Computed values

Within r2SCAN+rVV10, zinc selenide(001) surface in P4/nmm, No. 129 is found to have a valence band maximum below the vacuum level of 6.12 eV. In the lab, ZnSe (F-43m) shows an ionisation energy of 6.82 eV (vacuum-cleaved surface).
Within r2SCAN, BeSrO2(100) surface in I-42d, No. 122 is found to have a valence band maximum below the vacuum level of 4.05 eV.
Within r2SCAN+rVV10, Al2Ba3Si2H4(0001) surface in R-3m, No. 166 is found to have a valence band maximum below the vacuum level of 3.42 eV.
Within r2SCAN+rVV10, YSbS(110) surface in I4/mmm, No. 139 is found to have a valence band maximum below the vacuum level of 4.18 eV.
actinium trihydride(111) surface in Fm-3m, No. 225 was studied in r2SCAN+rVV10, where its valence band maximum below the vacuum level equals 3.57 eV.
MgHF(010) surface in Pmn2_1, No. 31 was studied in r2SCAN+rVV10, where its valence band maximum below the vacuum level equals 6.85 eV.
CaCsP(001) surface in P4/nmm, No. 129 was studied in r2SCAN+rVV10, where its valence band maximum below the vacuum level equals 2.04 eV.
rhombohedral bismuth triiodide(0001) surface in R-3, No. 148 was studied in optB86b-vdW, where its valence band maximum below the vacuum level equals 6.51 eV. Measurements on BiI3 (R-3) find an ionisation energy of 6.3 eV (film, ultraviolet photoelectron spectroscopy).
aluminum antimonate(100) surface in Cmmm, No. 65 was studied in r2SCAN+rVV10, where its valence band maximum below the vacuum level equals 8.07 eV.
MgNd2N2Se(10-12) surface in P6_3/mmc, No. 194 was studied in r2SCAN (remark: 4f levels left out), where its valence band maximum below the vacuum level equals 3.85 eV.
Within r2SCAN+rVV10, FeOCl-type zirconium nitride bromide(001) surface is found to have a valence band maximum below the vacuum level of 6.70 eV.
The (110) surface of Cu3TaTe2Se2 in Cmm2 was studied in r2SCAN+D4, where its valence band maximum below the vacuum level equals 4.57 eV.